First-principles data

According to r²SCAN, La2YLuO6 in Pm (remark: doubtful: it includes the strain energy of another functional's geometry) has a formation energy per atom of -3.82 eV/atom. At the PBE+D3(BJ) level, CuSnO2 in P4mm (ε_[100] = +3%, uniaxial) shows a volume per atom of 15.0 Å^3/atom. At the PBEsol level, In2Ga2PSb3 in Amm2 (+2.4% (001) biaxial strain) shows a lattice parameter along the a axis of 4.461 Å, a lattice parameter b of 8.875 Å, a lattice parameter c of 12.04 Å, a density ρ of 5.332 g/cm3, a mean distance to the closest neighbouring atom of 2.604 Å and a shortest In nearest-neighbour distance of 2.658 Å. At the PBE level, NaBiHf2O6 in P4mm (remark: doubtful) shows an orientationally averaged effective hole mass (harmonic average) of 1.880 m_e. According to PBEsol, Li4SrCS in P-6m2 has a formation energy per atom of -0.15 eV/atom. At the PBE level, Cu2ScAlO4 in C2/m (ε_[010] = -0.5%, uniaxial) shows an effective mass of electrons of 0.64 m_e. According to PBE+D3(BJ), SnPtS4 in P-3m1 (+2% biaxial strain parallel to (0001), zero out-of-plane strain) has a mean distance to the closest neighbouring atom of 2.505 Å, a shortest Pt nearest-neighbour distance of 2.421 Å and a longest Pt–neighbour distance in the first coordination sphere of 2.421 Å. At the HSE06 level, Sr4ZrTi3O12 in Pmmm (under 2 GPa pressure) shows a calculated minimum vertical band gap of 3.666 eV. According to HSE06, a sheet of WMoO6 (+2% biaxial strain in its plane) (remark: doubtful) has an ionization potential (IP) of 9.93 eV. As measured, InN (P63mc) has a band gap of 0.67 eV. According to HSE06, wurtzite InN in P6_3mc has a calculated energy band gap of 0.57 eV. At the PBE+rVV10L level, InGaSe2Te in R3m shows a density of states within about 0.2 eV of the Fermi energy of 0.270 states/eV per atom. According to LDA, Mg2ZrSnO6 in P4/mmm has a volume per atom of 12.8 Å^3/atom. At the LDA level, a sheet of NbTe2 shows a density of states within about 0.2 eV of the Fermi energy of 0.732 states/eV per atom. At the GFN1-xTB (tight binding) level, In2GaAlP4 in P-4m2 shows an elastic tensor component C44 of 38.69 GPa, a Voigt-Reuss-Hill Poisson ratio ν_VRH of 0.315, a Vickers hardness predicted by an empirical model of 4.586 GPa, a longitudinal acoustic velocity (polycrystalline average) of 5.354 km/s, a transverse elastic wave velocity in the polycrystal of 2.784 km/s and a θD^el of 322.2 K. When LiF (Fm-3m) is measured, the highest zone-centre phonon is 305.2 cm⁻¹. According to PBE+D3, wurtzite LiF (remark: without LO-TO splitting) has a highest Γ-point phonon frequency of 545 cm⁻¹. According to RPBE, Li2TaNbO6 in C2 has a calculated energy band gap of 3.84 eV.